Pd1 Pt6 Ta2 [C2/m] by r²SCAN -> g(E_F) 0.47 per eV per atom
NdMnSbO [P4/nmm] by r²SCAN -> shear modulus G 36.7 GPa, modulus of elasticity in tension 93.2 GPa, Poisson's ratio ν 0.27, D_calc 6.68 g cm⁻³, K 66.4 GPa, universal anisotropy factor A_U 0.31
C16H16N2O2Pd [P21/c] by r2SCAN+rVV10 -> electric field gradient V_zz at N -3.37 ×10²¹ V/m², EFG asymmetry (N) 0.72, absolute value of the nuclear quadrupole coupling constant of nitrogen 1.67 MHz, highest ν_NQR(N) 1.55 MHz, electric field gradient V_zz at O 11.1 ×10²¹ V/m², EFG asymmetry (O) 0.38
LiLa2TcO6 [P21/c] by r²SCAN -> formation enthalpy -2.85 eV atom⁻¹
Fe2 Ni5 [C2/c] by r²SCAN -> bulk modulus 199 GPa
Hf3 Sc1 Si4 [Pm] by r²SCAN -> shear modulus G 88.9 GPa, modulus of elasticity in tension 221 GPa, Poisson's ratio ν 0.25, D_calc 8.40 g cm⁻³, K 145 GPa, universal anisotropy factor A_U 0.56
La1 Pd2 Pt1 Si1 [P4mm] by r²SCAN -> ⟨V_Bader⟩(La) 20.2 Å3, ⟨V_Bader⟩(Pd) 19.6 Å3, ⟨V_Bader⟩(Pt) 23.4 Å3, ⟨V_Bader⟩(Si) 11.6 Å3
Ge1 Sb2 Se3 Y6 [C2/m] by r2SCAN+rVV10 -> plasma energy ħω_p 3.85 eV, square root of the mean-square Fermi velocity 7.25 ×10⁵ m/s, resistivity–mean free path product (ρλ) 24.7 ×10⁻¹⁶ Ω m², minimum unscreened plasma frequency 3.72 eV, largest intraband plasma frequency 3.97 eV, electrical resistivity times electron mean free path (ρ·λ) for transport along the best axis 23.1 ×10⁻¹⁶ Ω m²
Ac2 Ce1 Cu1 S5 [Cmc21] by r²SCAN -> volume 24.4 Å3/atom
Ca2PtGe3 [Cm] by r²SCAN -> volume 20.4 Å3/atom; vs expt.: Ca2PtGe3 (P6/mmm): volume = 21.75 Å³/atom (diffraction)
Pd8GaTe2 [C2/m] by r²SCAN -> volume 16.6 Å3/atom
K2ZnZr2F12·6H2O [P21/c] by r²SCAN -> E_hull 0.0 meV atom⁻¹, cohesive energy (E_coh) 4.31 eV atom⁻¹, D_calc 2.84 g cm⁻³
Ag1 La1 Sr1 Te3 [P21/m] by r2SCAN+rVV10 -> effective mass of electrons 0.49 m_0
Ag1 Br1 S1 Sr1 [R-3m] by HSE06 -> computed bandgap 2.75 eV
La1 Pt10 Sr1 [Pmmm] by r²SCAN -> bulk modulus 185 GPa
Mo1 Pd4 Pt4 [I4/mmm] by r²SCAN -> Fermi-level density of states g(E_F) in the presence of SOC 1.00 per eV per atom